Computed values

Compound, Symmetry, Functional, Result, measured
Al13Cr4Si4, #216, r²SCAN, Cr local moment 0.55 Bohr magnetons, -
NbHfSc, #129, r²SCAN, Sc local moment -0.08 Bohr magnetons; Hf local moment 0.19 Bohr magnetons, -
TiCo2Ni6, C2/m, r²SCAN, Ti local moment -0.37 Bohr magnetons; Co local moment 1.83 Bohr magnetons, -
ZnMgNaF6, #102, r²SCAN, Zn local moment 0.27 Bohr magnetons, -
CsPuGeSe4, P-1, r2SCAN+rVV10, Pu local moment 4.85 Bohr magnetons, -
Cu2Fe7Y3, #166, r²SCAN, Cu local moment 0.07 Bohr magnetons, -
CeYS2F2, P4mm, r²SCAN, Ce local moment 0.95 Bohr magnetons, -
BiSnTi4, #12, r²SCAN, Bi local moment -0.03 Bohr magnetons, -
Ni10MgCa, #47, r²SCAN, Ca local moment -0.05 Bohr magnetons, -
PdNiSr6, #163, r²SCAN, Ni local moment 0.18 Bohr magnetons, -
PuInAcO6, #163, r²SCAN, Pu local moment 2.09 Bohr magnetons; O local moment -0.07 Bohr magnetons, -
RbVTe2, C2/c, r2SCAN+rVV10, V local moment 1.99 Bohr magnetons; Te local moment -0.10 Bohr magnetons, -
CrGeTe3, R-3, r2SCAN+rVV10, Cr local moment 3.20 Bohr magnetons; Ge local moment 0.03 Bohr magnetons; Te local moment -0.09 Bohr magnetons, "ordered moment 3 μB (layered van der Waals crystal, ferromagnetic, single crystal, for Cr, 10 K, magnetization)"
C20H22CuO4, #2, r2SCAN+rVV10, Cu local moment 0.68 Bohr magnetons, -
MnCr5V6, #71, r²SCAN, Mn local moment 2.06 Bohr magnetons, -
CrMn2Rh, P4/mmm, r²SCAN, Cr local moment -3.23 Bohr magnetons; Mn local moment 3.76 Bohr magnetons; Rh local moment 0.63 Bohr magnetons, -